Computed values

MgAl2O4 (space group Imma)
functional: r²SCAN
atomic volume: 9 Å³/atom
experiment: MgAl2O4 (Fd-3m): volume 9.45 Å³/atom (diffraction)

Ba24Hf5ReO36 (space group P-3)
functional: r²SCANh
atomic volume: 18 Å³/atom

orthorhombic YTiO3
functional: r²SCAN+U
atomic volume: 12 Å³/atom
experiment: volume 11.47 Å³/atom (127 K, diffraction)

CsNaS3 (space group Cmc2_1)
functional: HSE06
atomic volume: 29 Å³/atom

HfMn6GaSn5 (space group P-6m2)
functional: r²SCAN
atomic volume: 18 Å³/atom

AlIr2O6 (space group P4_2/mnm)
functional: r²SCAN
atomic volume: 10 Å³/atom

LiTi18Ga6C6 (space group Cm), treated as non-magnetic
functional: r²SCAN
atomic volume: 14 Å³/atom

CrP2Se6 (space group R3)
functional: r²SCAN+rVV10
atomic volume: 24 Å³/atom